First-principles data

BaAgAuSe₂ (space group #67) was studied in r2SCAN+rVV10, where its energy of formation equals -1.00 eV/atom.
Zn₃GaAlSe₆ (space group #146) was studied in r²SCAN, where its electron density of states mass equals 0.19 m_e, its effective density of conduction states at 300 K equals 2e+18 per cm³, its distance to the next conduction band equals 0.69 eV, its hole mass equals 1.1 m_e, its hole density of states mass equals 2.9 m_e and its effective density of valence states at 300 K equals 1.2e+20 per cm³.
Within r²SCAN, Fe₄Co (space group #87) is found to have a nearest neighbours (Fe–Co) of 2.44 Å.
AuSe6Br2 (space group P-1) was studied in HSE, where its calculated least direct gap equals 1.03 eV and its calculated band gap with spin-orbit coupling equals 0.86 eV.
Within r²SCAN, Sc₂Ru₂Ga (space group #71) is found to have an interband ε2 (3 eV) of 16 and an interband ε2 (5 eV) of 8.4.
Ag₂Au (space group #71) was studied in r²SCAN, where its nearest neighbours (Ag–Ag) equals 2.88 Å and its nearest neighbours (Au–Au) equals 2.88 Å.
ScTiIr₂ (space group #123) was studied in r²SCAN, where its unscreened plasma energy of free electrons equals 5.39 eV, its least unscreened plasma energy over polarisations equals 3.83 eV, its lowest plasmon equals 11.74 eV, its sunlight absorbed by an opaque piece equals 43 %, its daylight through a 10 nm film equals 26 % and its width of hyperbolic range equals 0.00 eV.
When ZnO2 (Pa-3) is measured, the band gap is 4.6 eV (nanostructure, optical absorption). cubic zinc dioxide was studied in GW (G₀W₀@r2SCAN), where its calculated band gap equals 5.11 eV.